First-principles data

When BaRuPb2O6 (R-3) is calculated with PBEsol, the average volume per atom is 15.6 Å³/atom.

In experiments on HfO2 (P21/c) at ambient pressure, the volume is 11.53 Å³/atom (diffraction). When anatase HfO2 (I41/amd) (at 12 GPa) is calculated with PBEsol, the average volume per atom is 13.0 Å³/atom.

We ran HISS on Ba2Cu2HfSeS4 (C2/m) and found that its hole effective mass (harmonic mean over directions) is 0.560 mₑ and its mixing energy relative to Ba2Cu2HfS5 and Ba2Cu2HfSe5 in the C2/m structure is 9.833 meV/atom.

When cubic Mg4LaY (F-43m, #216) is calculated with WC, the average DOS within approximately ±0.2 eV of the Fermi level is 1.068 states/eV per atom.

Measurements on In5As2P3 (alloy, F-43m) find a band gap of 0.93 eV (film, 4 K, photoluminescence). When rhombohedral In5As2P3 (R3m, #160) is calculated with B1WC, the computed energy band gap is 0.78 eV.

When TiNbRu4Al2 (P4/mmm) is calculated with PBEsol, the ΔE_f is -0.70 eV per atom.

Measurements on unstrained Mg2GeO4 (Fd-3m) find a highest zone-centre phonon of 777 cm⁻¹ (powder, Raman). We ran r²SCAN on Mg2GeO4 (Fd-3m) (-3% uniaxial strain along [001]) (remark: without LO-TO splitting) and found that its highest optical phonon frequency at Γ is 783 cm⁻¹.

When orthorhombic RuPdZnGa (Pmmm, #47) is calculated with HISS, the average DOS within approximately ±0.2 eV of the Fermi level is 0.219 states/eV per atom and the mean carrier speed at the Fermi energy is 8.410 10⁵ m/s.